Compound  Symmetry  System  Theory  Remark  Vacuum work function [eV]  experiment
PtSiV(110) surface  No. 216  6.2 Å film  RPBE  doubtful  4.23  -
MoCo  -  (101) film, about 8 Å thick ({111} on the underlying cubic axes)  r2SCAN+SOC  -  5.01  -
NbTi(100) surface  No. 65  4.8 Å film  PBEsol  -  3.61  -
tetragonal rutile O₂V(100) surface  -  4.5 Å film  PBE  -  5.35  O2V (P21/c): work function 4.81 eV
Zr2N  P42/mnm  (001) surface, 4.9 Å film  r2SCAN  -  3.36  -
Ag  -  slab model of the (0001) surface, about 7 Å thick, with Au for the outermost Ag  PBEsol+D3(BJ)  doubtful  5.15  -
Si₄TiW(110) surface  No. 22  8.2 Å film  PBE  -  4.30  -
AuSn2  Fm-3m  (111) surface, 7.7 Å film  revPBE  -  3.80  -
PdAg2  Immm  (001) surface, 17.3 Å film  PBE  -  4.40  -
bcc Fe(110) surface  No. 229  13.8 Å film  r2SCAN  -  4.88  work function 5 eV (single crystal, (110) face, clean surface)
LuNi2B2C  I4/mmm  (100) surface, 7.0 Å film  PBE  -  4.27  -
δ-NW(112̄0) surface  No. 187  5.7 Å film  PBEsol  -  4.54  NW (phase not stated): work function 5 eV (capacitor top electrode material)
ordered Zr₀.₅Ti₀.₅Si(100) surface  No. 31  7.4 Å film  PBEsol  -  3.79  -
BFe(001) surface  No. 62  4.0 Å film  MS2  -  4.68  BFe (Pnma): work function 3.6 eV
NbSeTe  No. 186  2D form, 5 layers  PBE+D3(BJ)  doubtful  5.24  -
GeNiPd(010) surface  No. 38  11.1 Å film  PBE  -  4.64  -
PdAuSn8  C222  (010) surface, 17.3 Å film  PBEsol  -  4.06  -
AlAuLaMg(110) surface  No. 216  12.7 Å film  optB88-vdW  -  3.68  -
LaMn₂Si₂(101) surface  No. 139  7.4 Å film  PBE  -  4.16  -
PtCu6  C2/m  (100) surface, 8.6 Å film  PBEsol  -  4.68  -
GePdPtSi(010) surface  No. 11  5.4 Å film  PBEsol  -  4.69  -
WCTe  Cmc21  sheet, 3 layers  PBEsol  -  4.21  -
rhombohedral graphite (C)  No. 166  2D form, 2 layers  LDA  doubtful  4.46  C (P63/mmc): work function 4.8 eV (film, 7 layers, Kelvin probe force microscopy in ultra-high vacuum)
Pt3Se4Te2  P3m1  sheet, 2 layers  PBE  doubtful  5.18  -
CaNi₂Si₂(100) surface  No. 139  6.0 Å film  LDA  -  3.92  -
Ni2Ga3  P-3m1  (0001) surface, 14.8 Å film  PBEsol  -  4.53  -
Au₃CoCu₂Sn₆(101̄0) surface  No. 164  7.2 Å film  PBEsol  -  4.29  -
FeCl2  R-3m  sheet, 4 layers  rev-vdW-DF2  -  5.69  -
O₂Ti  -  slab model of the (110) surface, about 13 Å thick, with Se for the outermost O  WC  -  5.44  -
CN₂Zr₃(101̄0) surface  No. 164  5.7 Å film  PBE  -  3.56  -
BrINi  No. 160  2D form, 4 layers  rev-vdW-DF2  doubtful  5.02  -
AgO₄Sr₂(001) surface  No. 139  6.2 Å film  AM05  -  3.74  -